Simulation summary

According to WC, platinum has a computed band gap of 0.0 eV. When it is measured, the band gap is 0 eV (a metal, no gap).
At the r²SCAN level, Li_Si (q = 0) in LiRh₂Si₂ (space group P4/mbm, #127) (simulation box of 30 atoms) shows a mean outward shift of the defect site's first shell of neighbours of 0.008 Å and a largest shift of a host atom of 0.202 Å.
At the r²SCAN level, the (11-20) surface of In4AlP2As3 (space group R3m) (6.4 Å film) (remark: doubtful: it includes the strain energy of another functional's geometry) shows a surface energy of 0.7 J/m2.
At the GGA-PBEsol level, a sheet of WMo2S6 (space group Cm) (1 layer) shows an ionization energy of 6.0 eV.
At the LDA level, B20 manganese monosilicide shows a net moment of 0.5 μB/atom. When it is measured, the saturation moment per atom is 0.2 μB (cubic B20, single crystal, SQUID magnetometry).
According to GGA-PBE, CuBiO₃ (space group R3̄c, #167) has a density of states within about 0.4 eV of the Fermi level of 0.629 states/eV per atom.
According to PET-OMAD-S (machine-learned potential), Mg3ZnSe2S2 (space group Cm) has an energy of mixing from Mg3ZnSe4 and Mg3ZnS4 in the Cm structure of 8.433 meV/atom.
At the r²SCAN level, a (110)-oriented niobium diarsenide surface (space group I4/mmm, #139) (thickness t = 4.8 Å) (remark: doubtful: it includes the strain energy of another functional's geometry) shows a surface energy of 0.8 J/m2.
At the GGA-PBE level, a (101̄0)-cut slab of zinc sulfide (approximately 13 Å thick, with O on the outermost S sites) shows an ionization energy of 5.6 eV.
According to RPBE, In₂Sc₃AlN₆ (space group Cm, #8) (remark: doubtful: it includes the strain energy of another functional's geometry) has an energy of formation of -0.8 eV/atom.
According to PBEsol0, Nᵢ (q = 0) in marcasite-type ruthenium diarsenide (simulation box of 24 atoms) has a computed gap between filled and empty levels of 0.000 eV, a net spin moment of the cell of 0.999 μB and a largest spin moment on one atom of 0.284 μB.
According to MACE-MPA-0 (machine-learned potential), the (110) surface of MgCdTe2 (space group I-42d) (9.1 Å film) has a surface energy of 0.2 J/m2.
At the LDA level, W_Nb (q = 0) in NbWTe₄ (space group P6̄m2, #187) (24-atom cell, chemical potentials of the pure elements) (remark: doubtful: it includes the strain energy of another functional's geometry) shows a defect formation energy of 1.2 eV.
According to HSE06@PBE, orthorhombic silicon disulfide has a computed widest gap near the Fermi level of 3.824 eV and a computed gap between filled and empty levels of 3.824 eV.
At the GGA-PBE level, HfTaNbC3 (space group P3m1) shows a density of states within about 0.2 eV of the Fermi level of 0.276 states/eV per atom.
At the r2SCAN+rVV10 level, WMo₂VS₈ (space group Pmm2, #25) shows a density of states within about 0.4 eV of the Fermi level of 0.226 states/eV per atom.